Simulation summary

r²SCAN predicts that neutral titanium on the lanthanum site in LaTi2FeO6 [R3] (40-atom cell) has a density of states within about 0.4 eV of the Fermi level of 0.316 states/eV per atom, a spin polarisation near the Fermi level of -73.45 %, a net spin moment of the cell of 13 μB and a largest spin moment on one atom of 3.661 μB.

r²SCAN predicts that Pd2Au5Ag2 (100) [C2/m] (8.5 Å film) has a surface energy of 1.32 J/m².

r²SCAN gives MoMn2Al [Fm-3m] (remark: doubtful) an energy of formation of -0.15 eV per atom.

r²SCAN predicts that a substitutional arsenic impurity at the molybdenum site in molybdenum phosphide [P3m1] (1 in 18) has a density of states within about 0.4 eV of the Fermi level of 0.395 states/eV per atom.

SevenNet-l3i5 (machine-learned potential) gives neutral lead on the selenium site (site 3 of 3) in Pb5SSe3Te [Cm] (30-atom cell, from the pure elements) a defect formation energy of 2.31 eV.

HSE predicts that RuBiSb [P21/c] (remark: doubtful) has a calculated smallest direct gap of 0.630 eV.

GGA-PBEsol gives a film with its surfaces parallel to the (110) planes of Ba2SrZn (about 8 Å thick, with Rb for the outermost Ba) a work function of 2.20 eV.

PET-OMat-S (machine-learned potential) gives Ti3Mo2Al [P4/mmm] a lowest optical phonon at the zone centre (negative if imaginary) of 64.81 cm⁻¹.

r²SCAN predicts that the (100) surface of Fe5Rh [C2/m] (4.3 Å film) has a surface energy of 2.59 J/m².

HSE gives the (110) surface of SrHN [Cmcm] (12.0 Å film) a surface energy of 0.48 J/m².

HSE03 predicts that Sb2SSe2 [R3m] has a calculated smallest direct gap of 0.697 eV. In the lab, Sb2SSe2 (alloy, Pnma) shows a band gap of 1.25 eV (nanostructure, optical absorption).

r²SCAN gives Ba2Cd [I4/mmm] an energy of formation of -0.26 eV per atom.

MACE-MPA-0 (machine-learned potential) predicts that Au2Ag7Ga2 [C2/m] has an energy of formation of -0.03 eV per atom.

HSE gives CoPt3Cu4 [P-1] a net moment of 0.30 μB per atom.

vdW-DF3-opt2 predicts that TiNbSb (100) [I4mm] (7.0 Å film) has a density of states within about 0.2 eV of the Fermi level of 1.317 states/eV per atom.

GGA-PBEsol gives IrPdZnSn [I-4m2] a volume of 15.3 Å³ per atom.